Computed values

compound & symmetry & system & measured & theory & remark & ω$_{max}$(Γ) [cm⁻¹] \\
\hline
BiNbI8 & C2/m & - & - & PET-OMat-S+D3(BJ) (machine-learned potential) & without LO-TO splitting & 208 \\
Pd3Au5 & I4/mmm & - & - & PET-OMat-S (machine-learned potential) & without LO-TO splitting & 174 \\
La$_{2}$FeAlO$_{6}$ & P4/mmm, no. 123 & - & - & PBE & without LO-TO splitting & 628 \\
ordered Sn$_{0.5}$Si$_{0.5}$O$_{2}$ & Cmmm, no. 65 & - & - & PBEsol & without LO-TO splitting & 826 \\
cubic aluminium fluoride & - & +3% strain along [001], no Poisson relaxation & - & PBEsol & without LO-TO splitting & 656 \\
4H-SiC & P63mc & - & SiC (3C (zinc blende), F-43m): highest zone-centre phonon 797.5 cm⁻¹ (292 K, FTIR reflectance) & PBEsol & without LO-TO splitting & 908 \\
tungsten disulphide & - & two-dimensional (2D) nanosheet & - & rSCAN & without LO-TO splitting & 439 \\
magnesium orthosilicate & P-3m1, no. 164 & - & Mg2SiO4 (Fd-3m): highest zone-centre phonon 834 cm⁻¹ (Raman) & MACE-MPA-0 (machine-learned potential) & without LO-TO splitting & 916 \\